Computed values

With PBEsol, we obtain for chromium diantimonide (Pnn2) (-1.2% strain applied along the [010] axis) a magnetic moment per atom of 0.00 Bohr magnetons per atom. Experiment gives unstrained CrSb2 (I4/mcm) a saturation moment per atom of 0.4 μB (saturation moment).